First-principles data

Formula & Space group & Functional & Mean atomic volume [A^3/atom] & expt. \\
\hline
NaAcTc2O6 & Cmcm & r²SCAN+rVV10 & 12.3 & - \\
Li4Pt2SnSi & P-4m2 & r²SCAN & 14.1 & - \\
LiFeSe2 & Pc & r²SCAN+rVV10 & 22.8 & - \\
orthorhombic LaRu$_{2}$B$_{6}$ & Immm & r²SCAN & 10.3 & - \\
orthorhombic Hf$_{2}$Zr$_{2}$In & Cmmm & r²SCAN & 22.1 & - \\
MgHfO3 & R32 & PBE0 & 11.5 & - \\
tetragonal trinickel phosphide & I$\bar{4}$ & r²SCAN & 10.6 & volume = 10.98 Å³/atom (diffraction) \\
monoclinic LiBeN & P2$_{1}$/c & GGA-PBE & 8.6 & volume = 8.58 Å³/atom (diffraction) \\
Fe2SeS3 & Pmn21 & r²SCAN+rVV10 & 14.1 & - \\
hexagonal CaHSBr & P6$_{3}$mc & r²SCAN+rVV10 & 24.4 & - \\
monoclinic (H$_{3}$O)UO$_{2}$(PO$_{4}$) & P2$_{1}$/c & r²SCAN+rVV10 & 12.9 & - \\
tetragonal Ca$_{3}$Mn$_{3}$SnGe$_{2}$ & P4/nmm & r²SCAN+rVV10 & 22.3 & - \\
RbYO2 & P63/mmc & GGA-PBE & 17.4 & - \\
TbPt3Ge4 & C2/m & r²SCAN & 17.9 & - \\
rock-salt dysprosium monosulfide & - & r²SCAN & 20.8 & - \\
WCl4 & Ccc2 & r²SCAN+U+rVV10 & 25.3 & - \\
AlZr3S6 & P321 & r²SCAN+rVV10 & 20.9 & - \\
NaCo2S2 & I4/mmm & r²SCAN & 16.9 & - \\
TlIrS2 & R-3m & r²SCAN+rVV10 & 20.1 & - \\
tetragonal CsCdTl$_{3}$ & I$\bar{4}$m2 & r²SCAN & 35.4 & - \\
orthorhombic indium(III) chloride & Cmc2$_{1}$ & GGA-PBE & 32.3 & - \\
tetragonal Sc$_{5}$FeGe$_{2}$ & I4/mcm & GGA-PBEsol & 18.7 & - \\
hexagonal Ti$_{3}$V$_{2}$P$_{3}$ & P6$_{3}$/mcm & GGA-PBE & 13.6 & - \\
orthorhombic Li$_{3}$AuS$_{2}$ & Ibam & HSE06+D3 & 15.7 & volume = 17.04 Å³/atom (153 K, diffraction) \\
Ti5Sn2Se12 & C2/m & r²SCAN+rVV10 & 24.8 & - \\
monoclinic NaLi$_{2}$F$_{6}$ & C2/m & r²SCAN+rVV10 & 11.0 & - \\
Ca13Ni2Zn3 & Immm & r²SCAN & 31.9 & - \\
MgBeMnO4 & Pnma & r²SCAN+U & 9.2 & - \\
K2Ag4Se3 & C2/m & r²SCAN+rVV10 & 24.4 & volume = 24.69 Å³/atom (diffraction) \\
Cs2LiLuF6 & P-3m1 & HSE & 20.0 & - \\
trigonal Re$_{3}$OsN & P$\bar{3}$m1 & r²SCAN & 12.6 & - \\
K2Lu2CuO5 & P-3m1 & r²SCAN+rVV10 & 14.2 & - \\